Computed values

Al3As2InSb2 (space group R3m), +1.5% biaxial strain parallel to (0001) | DD-r2SCANH | calculated band gap 1.19 eV
Ti3VC2 (space group R-3m), on the lattice of Ti3TaC2 | DFT (PBEsol) | calculated band gap 0.00 eV
BiRbSeTe (space group R3m) | DFT (PBEsol) | calculated band gap 1.13 eV
Bi2Pd (space group Fm-3m) | hybrid DFT (HSE06) | calculated band gap 0.00 eV; vs observed: Bi2Pd (C2/m): band gap = 0 eV (a metal, no gap)
Co2CrGa (space group I4/mmm) | hybrid DFT (HSE06) | calculated band gap 0.00 eV
BrSe2 (space group C2/m), using the Se2Cl cell parameters | DFT (LDA) | calculated band gap 0.21 eV
AgPS4Sn (space group Imma) | HISS+SOC | calculated band gap 0.85 eV
NbP2Y (space group R-3m), using the YHfP2 cell parameters | hybrid DFT (HSE06) | calculated band gap 0.00 eV
AlMoV2 (space group Ama2) | DFT (r2SCAN) | calculated band gap 0.00 eV
Sb3GaP4 (space group P3m1) | DFT (PBEsol) (remark: doubtful: the gap is so narrow that the bands may be crossed or inverted) | calculated band gap 0.06 eV
Au2CuLa3Pt6 (space group C2/m) | hybrid DFT (HSE06) | calculated band gap 0.00 eV
V4MoAl (space group P4/mmm) | r2SCAN+rVV10 | calculated band gap 0.00 eV
MgZnTe2 (space group P-4m2), +2.4% uniaxial strain along [001], other dimensions held | DFT (LDA) | calculated band gap 1.64 eV
Ti3W (space group Immm) | vdW-DF-C09 | calculated band gap 0.00 eV
BBa3O3Sb (space group P63/mmc), using the Sr3BSbO3 cell parameters | r2SCAN0+SOC | calculated band gap 2.82 eV
ordered GeS0.5Te0.5 (space group Cm) | hybrid DFT (HSE06) | calculated band gap 0.80 eV
Ga3NSb2 (space group Pmm2) | hybrid DFT (HSE06) | calculated band gap 0.00 eV
hexagonal TeZn (space group P63mc), +2.4% biaxial strain parallel to (0001) | GLLB-SC | calculated band gap 1.76 eV; vs observed: TeZn (P63mc): band gap = 2.3 eV (nanostructure, micro-photoluminescence of single nanowires at room temperature)
Cu2ZnSiS4 (space group Pc) | DD-RSH-CAM | calculated band gap 3.69 eV; vs observed: Cu2ZnSiS4 (orthorhombic, wurtzite-derived, Pmn21): band gap = 3.25 eV
MgSeTe4Zn4 (space group Imm2) | vdW-DF3-opt2 | calculated band gap 1.21 eV
Cd2Te3Zn (space group P3m1), +1% biaxial strain in (0001), no Poisson relaxation | hybrid DFT (HSE06) | calculated band gap 1.50 eV
Rh4SSc4Te3 (space group P-43m) | HSE12 | calculated band gap 0.83 eV
N3NbTiZr (space group P3m1) | HSE12s | calculated band gap 0.00 eV
Mo2ReS5Te (space group Cm) | HSE06+D3(BJ) | calculated band gap 0.00 eV
CdCs2F6Rb (space group C2/m) | DFT (r2SCAN) | calculated band gap 0.00 eV
NiS2SeSn (space group C2/m) | PBEsol+DMFT | calculated band gap 0.49 eV
Y3PdAg2 (space group P4/mmm) | HISS | calculated band gap 0.00 eV
gamma-InSe (space group R3m) | HSE06+D3(BJ) | calculated band gap 1.15 eV; vs observed: band gap = 1.26 eV (300 K, Photoluminescence)
CaLa2ZrO6 (space group R3) | DFT (r2SCAN) | calculated band gap 4.96 eV
B2NP (space group I-42d), -1% [100] uniaxial strain | hybrid DFT (HSE06) | calculated band gap 3.24 eV
ordered TiS1.5Se0.5 (space group P-3m1), using the Hf2S3Se cell parameters | HSE06+D3(BJ) | calculated band gap 0.68 eV
Heusler InPt2Sc | HISS | calculated band gap 0.00 eV